Simulation summary

tetragonal Ag2 Ge1 Mg1 Te4 (I$\bar{4}$2m, no. 121) by r2SCAN => lattice parameter a 6.343 Å, cell length c 12.73 Å
tetragonal tungsten ruthenium cobalt silicide WRu$_3$CoSi$_5$ (P4mm, no. 99), $\mathrm{Mn_{Ru}}$ (next to 1 Co, 4 Ru, 8 Si and 1 W), 1 out of 12 by r2SCAN => lattice parameter a 2.902 Å, cell length c 14.51 Å, mean distance between the dopant and its 14 nearest neighbours 2.641 Å, ΔV$_{atom}$/V$_{atom}$ -0.674 %
CdZn3Te4 (P-4m2) by r2SCAN => lattice parameter a 4.390 Å, cell length c 12.51 Å
tetragonal zirconium zinc selenide Zr$_3$Zn$_4$Se (I4/mcm, no. 140), $\mathrm{Mg_{Zn}}$, 1 out of 16 by r2SCAN => lattice parameter a 7.404 Å, cell length c 10.34 Å, mean distance between the dopant and its 3 nearest neighbours 2.578 Å, ΔV$_{atom}$/V$_{atom}$ 0.951 %
triclinic intermetallic Ca$_5$Pt$_2$ (P$\bar{1}$, no. 2), $\mathrm{Sc_{Ca}}$ (10-fold site), 1 out of 20 by r2SCAN => lattice parameter a 6.663 Å, cell length b 7.594 Å, cell length c 8.628 Å, mean distance between the dopant and its 2 nearest neighbours 2.658 Å, ΔV$_{atom}$/V$_{atom}$ -1.135 %
rhombohedral Sc2 Se1 Te1 (R3m, no. 160), $\mathrm{P_{Te}}$, 1 out of 7 by r2SCAN => lattice parameter a 3.883 Å, cell length c 20.50 Å, mean distance between the dopant and its 6 nearest neighbours 2.739 Å, ΔV$_{atom}$/V$_{atom}$ -1.603 %
cubic niobium monoxide (Pm$\bar{3}$m, no. 221), $\mathrm{Ga_{Nb}}$, 1 out of 12 by r2SCAN => lattice parameter a 4.220 Å, mean distance between the dopant and its 4 nearest neighbours 2.209 Å, ΔV$_{atom}$/V$_{atom}$ 0.205 %
Al2O3 (Pbcn), Zr substituting for Al, 1 in 16 by r2SCAN => lattice parameter a 7.064 Å, cell length b 4.847 Å, cell length c 5.015 Å, mean distance between the dopant and its 6 nearest neighbours 2.181 Å, ΔV$_{atom}$/V$_{atom}$ 3.203 %
pentlandite FeCo$_8$S$_8$ by PBEsol => lattice parameter a 9.610 Å
monoclinic P2 Pd8 Sb1 (C2/m, no. 12) by r2SCAN => lattice parameter a 7.372 Å, cell length b 10.82 Å, cell length c 4.387 Å, cell angle beta (conventional cell) 104.8 °
tetragonal germanium dioxide, $\mathrm{Ir_{Ge}}$, 1 out of 8 by r2SCAN => lattice parameter a 4.425 Å, cell length c 2.914 Å, mean distance between the dopant and its 6 nearest neighbours 1.971 Å, ΔV$_{atom}$/V$_{atom}$ 2.158 %
intermetallic NbRu$_3$, slab cut parallel to the (0001) plane, ~9 Å thick by PBEsol => lattice parameter a 5.513 Å, mean nearest-neighbour distance 2.569 Å, z$_{max}$ − z$_{min}$ of the atomic positions 6.412 Å
rhombohedral potassium yttrium indium bromide KYIn$_2$Br$_6$ (R3, no. 146) by PBEsol => lattice parameter a 7.973 Å, cell length c 19.96 Å
hexagonal Al1 Cu1 Mg3 Y3 Zn1 (P$\bar{6}$, no. 174) by r2SCAN => lattice parameter a 7.610 Å, cell length c 4.047 Å
trigonal Cd3 Hg3 S5 Te1 (P3m1, no. 156), $\mathrm{Al_{Hg}}$ (site 3 of 3), 1 out of 9 by r2SCAN => lattice parameter a 4.257 Å, cell length c 20.65 Å, mean distance between the dopant and its 4 nearest neighbours 2.302 Å, ΔV$_{atom}$/V$_{atom}$ -0.649 %
orthorhombic intermetallic Nb$_3$Ru (Immm, no. 71) by r2SCAN => lattice parameter a 3.221 Å, cell length b 4.540 Å, cell length c 9.177 Å, theoretical density 9.398 g/cc, mean nearest-neighbour distance 2.778 Å, minimum nearest-neighbour distance 2.776 Å
VSn4S3Se7 (P3m1), In substituting for Sn (site 2 of 4), 1 in 12 by rVV10 => lattice parameter a 3.810 Å, cell length c 29.64 Å, mean distance between the dopant and its 6 nearest neighbours 2.780 Å, ΔV$_{atom}$/V$_{atom}$ -0.134 %
monoclinic Ge1 Si6 Sn3 (Cm, no. 8), $\mathrm{Bi_{Si}}$ (site 3 of 6), 1 out of 18 by r2SCAN => lattice parameter a 7.202 Å, cell length b 4.160 Å, cell length c 16.99 Å, mean distance between the dopant and its 4 nearest neighbours 2.816 Å, ΔV$_{atom}$/V$_{atom}$ 2.718 %
orthorhombic niobium rhodium silicide NbRhSi (Pnma, no. 62) by r2SCAN => lattice parameter a 6.411 Å, cell length b 3.749 Å, cell length c 7.305 Å; vs experiment: a = 6.376, b = 3.743, c = 7.283 Å (diffraction, on the paper's own axes)
MoSi2-type Au$_2$Al (I4/mmm, no. 139), $\mathrm{Mg_{Al}}$, 1 out of 9 by r2SCAN => lattice parameter a 3.329 Å, cell length c 8.919 Å, mean distance between the dopant and its 14 nearest neighbours 2.958 Å, ΔV$_{atom}$/V$_{atom}$ 0.624 %
monoclinic zirconium trisulfide (P2$_1$/m, no. 11), $\mathrm{Li_{S}}$ (site 1 of 3), 1 out of 24 by r2SCAN+D3(BJ) => lattice parameter a 5.041 Å, cell length b 3.630 Å, cell length c 9.138 Å, average distance from the impurity site to its closest neighbour 2.397 Å, ΔV$_{atom}$/V$_{atom}$ -0.620 %
trigonal strontium niobium iron oxide Sr$_3$NbFe$_2$O$_9$ (P$\bar{3}$m1, no. 164) by r2SCAN => lattice parameter a 5.544 Å, cell length c 6.816 Å
Heusler MnCo$_2$Si, $\mathrm{Ca_{Mn}}$, 1 out of 8 by r2SCAN => lattice parameter a 5.630 Å, mean distance between the dopant and its 8 nearest neighbours 2.532 Å, ΔV$_{atom}$/V$_{atom}$ 2.482 %
CaYIr (F-43m) by r2SCAN => lattice parameter a 6.785 Å, theoretical density 6.830 g/cc, mean nearest-neighbour distance 2.938 Å, minimum nearest-neighbour distance 2.938 Å